PBE run on NbMoN2 (P-6m2), (11-20) surface, 7.4 Å film finished: surface energy = 1.64 J/m²
PBEsol+D3 run on GaAlPSb (Cm, #8), neutral Al_{Ga} defect, under -1.5% of biaxial strain in the (10-10) plane (on the ordered crystal's own axes), 36-atom cell finished: calculated widest gap near the Fermi level = 0.252 eV, calculated gap between filled and empty levels = 0.252 eV
TPSS run on ordered Zr0.5Ti0.5O2 (Pmma, #51), (100) slab, 7.8 Å film finished: calculated band gap = 2.52 eV [experiment: bulk Zr0.5Ti0.5O2 (alloy, Pbcn): band gap 3.65 eV (diffuse reflectance at room temperature)]
LAK run on α-GeTe (R3m, #160) (remark: doubtful: it includes the strain energy of another functional's geometry) finished: energy of formation = 0.07 eV per atom [experiment: formation enthalpy -33.5 kJ/mol, or -0.174 eV/atom]
PBE+D3(BJ) run on GeSi2O6 (C2), Al substituting for Si, 25% Al finished: net spin moment of the cell = 1 μB, largest spin moment on one atom = 0.274 μB
PBEsol run on CdSnAs2 (R-3m, #166), (11-20) slab, 8.0 Å film finished: surface energy = 0.59 J/m²
optB88-vdW run on body-centered cubic Mo, (110) slab, 11.0 Å film finished: density of states within about 0.2 eV of the Fermi level = 0.842 states/eV per atom
PBE run on InGaNAs (R3m, #160), (11-20) slab, 3.7 Å film finished: mean distance to the nearest neighbour = 2.111 Å, distance between the film's outermost nuclei = 3.011 Å, shortest distance between two atoms = 1.881 Å